DFT results

According to PET-OMat-S (machine-learned potential), NiPd (C2/m, monoclinic) has a formation energy of 0.02 eV atom⁻¹.

At the PBEsol level, Ag₂VNbO₆ (Fm-3m, cubic) shows a bulk modulus B_0 of 213 GPa.

According to r2SCAN, CuPt-ordered In₀.₅Ga₀.₅Sb (R3m, rhombohedral) (+2% strain along [11-20], no Poisson relaxation) (remark: doubtful: it includes the strain energy of another functional's geometry) has a strain-induced change in total energy of 0.364 meV per atom.

According to PBE, Ti₄NbN₅ (R-3m, rhombohedral) (+1.5% strain along [11-20], no Poisson relaxation) has a mean NN distance of 2.131 angstrom, a min. Ti–1NN distance of 2.115 angstrom and a longest Ti bond length in the first coordination shell of 2.150 angstrom.

According to PBEsol, ZnV₂O₆ (C2, monoclinic) (+0.75% isotropic strain within the (001) plane) (remark: doubtful) has a cell volume per atom of 13.5 A^3/atom.

According to PBEsol, CuAu-I-type GaAs₀.₅Sb₀.₅ (ε_[001] = +1%, uniaxial) has a strain-induced change in total energy of 0.540 meV per atom and a uniaxial stress (tension positive) of 0.681 GPa.

At the PBE level, CdZnS2 (R3m) shows a polycrystalline shear modulus in the Voigt-Reuss-Hill approximation of 22.61 GPa, a polycrystalline Young's modulus (Hill) of 60.18 GPa, a single-crystal elastic constant C11 of 92.08 GPa, a single-crystal elastic constant C12 of 41.91 GPa and a single-crystal elastic constant C13 of 39.20 GPa.

According to PBE, delafossite CuTaN₂ (-0.8% isotropic strain within the (10-10) plane) has a cell volume per atom of 12.5 A^3/atom. In experiments on unstrained CuTaN2 (R-3m), the volume is 12.38 Å³/atom (293 K, diffraction).

At the MACE-MPA-0+D3(BJ) (machine-learned potential) level, ordered CdS₀.₅Se₀.₅ (P3m1, trigonal) (ε_[0001] = +1.5%, uniaxial) shows a strain-induced change in total energy of 1.169 meV per atom and a uniaxial stress (tension positive) of 0.934 GPa.

At the PBEsol level, WP (I4₁md, tetragonal) (ε_[100] = +1%, uniaxial) shows an average DOS within approximately ±0.2 eV of the Fermi level of 0.526 states/eV per atom, a ⟨v_F⟩ of 4.836 10⁵ m/s, a strain-induced change in total energy of 1.259 meV per atom and a uniaxial stress (tension positive) of 2.904 GPa.

According to LDA, Hf3Ti5Si8 (Pmm2) (at 5 GPa) has an average DOS within approximately ±0.4 eV of the Fermi level of 0.521 states/eV per atom.

According to GLLB-SC, TaNbV₂O₁₀ (Pm, monoclinic) has a calculated minimum direct band gap of 3.022 eV.

At the RPBE level, NaZnSn (P6₃/mmc, hexagonal) (remark: doubtful: it includes the strain energy of another functional's geometry) shows a formation energy of -0.08 eV atom⁻¹.

At the optB88-vdW level, Pb2Cd3ZnSe6 (P4/mmm) shows an average DOS within approximately ±0.4 eV of the Fermi level of 0.204 states/eV per atom.

According to PBEsol, BAlAsSb (P3m1, trigonal) (remark: without LO-TO splitting) has a highest phonon wavenumber at q = 0 (without LO–TO splitting) of 543 1/cm.

According to PBEsol+D3(BJ), Ca₂NI (R-3m, rhombohedral) (ε_[11-20] = -1%, uniaxial) has a strain-induced change in total energy of 0.799 meV per atom and a uniaxial stress (tension positive) of -1.220 GPa.

At the PBE+U level, Mn₄Fe₃AgO₁₂ (Im-3, cubic) shows a formation energy of -1.57 eV atom⁻¹.

According to PBE+D2, Ge₄N₄OS (Cm, monoclinic) (ε_[010] = +2%, uniaxial) has a CBM effective mass of 0.29 mₑ.

According to rigid-ion Morse (force field), ordered Ba₀.₅Sr₀.₅O (R-3m, rhombohedral) (-2.4% isotropic strain within the (11-20) plane) has a cell volume per atom of 18.3 A^3/atom.

At the PBE level, Y₂ScInN₄ (R3m, rhombohedral) shows a CBM effective mass of 0.39 mₑ.

According to WC, cubic KBH4 (F-43m) (+2% uniaxial strain along [110], other dimensions held) has a calculated minimum direct band gap of 6.266 eV.

According to PBE, zinc-blende Si₀.₅Ge₀.₅ has a calculated energy band gap of 0.56 eV. Experimentally, Si0.5Ge0.5 (alloy, amorphous) has an optical gap of 1.43 eV (film, hydrogenated a-Si,Ge:H, about 50 at.% Ge, magnetron sputtered, Tauc plot).

At the MACE-MPA-0 (machine-learned potential) level, Pb₂HfZrO₆ (R3m, rhombohedral) shows a formation energy of -2.66 eV atom⁻¹.

At the r²SCAN+rVV10 level, Sn₄S₂SeTe (Pm, monoclinic) shows a CBM effective mass of 0.28 mₑ.